First-principles data

HI2Na3 (P4/mmm) by GW (G0W0 from PBE) → calculated band-gap energy 5.69 eV
AlBN2 (P-6m2) by r2SCAN+rVV10 → calculated band-gap energy 2.83 eV
Bi2FeO6Sc (R3), under biaxial strain of +1% in the (0001) plane by DFT-HSE06 → calculated band-gap energy 3.32 eV
wurtzite ZnSe (P63mc) by DFT (LDA) → calculated band-gap energy 1.08 eV [expt.: band gap = 2.87 eV (single crystal, 15 K, optical transmission)]
ReO3-type aluminium trifluoride, under biaxial strain of -2% in the (001) plane by GW (G0W0 from PBEsol) → calculated band-gap energy 12.52 eV [expt.: unstrained AlF3 (R-3c): band gap = 11.0 eV (approximate value)]
GeO6Si2 (C222), under an applied pressure of 12 GPa by DFT-r2SCAN → calculated band-gap energy 5.42 eV
CdHg5S6 (Pm) by PBEsol+D3(BJ) → calculated band-gap energy 0.00 eV
Cu2NiSn (Pm) by DFT (LDA) → calculated band-gap energy 0.00 eV
diantimony trisulfide (Sb2S3) (Pnma), -0.75% uniaxial strain parallel to [010] by DFT (LDA) → calculated band-gap energy 1.07 eV [expt.: unstrained Sb2S3 (antimonite, Pnma): band gap = 1.7 eV]
MnRh3B2C2 (P-6m2) by DFT-PBE → calculated band-gap energy 0.00 eV
AlBi2FeO6 (R3) by PBE0 → calculated band-gap energy 3.89 eV
GaAlN2 (P3m1), +2% biaxial strain in the (0001) plane by GW (G0W0 from PBE) → calculated band-gap energy 3.96 eV
Ga2GeSiO7 (Cm) by PBE0@PBE → calculated band-gap energy 5.65 eV
arsenic(V) fluoride (AsF5) (I4/m) by PBE+D3(BJ) → calculated band-gap energy 3.69 eV
InScY4N6 (P-6m2) by DFT-HSE06 → calculated band-gap energy 1.80 eV
PbCdTe2 (R3m) by HSE06@PBE → calculated band-gap energy 1.16 eV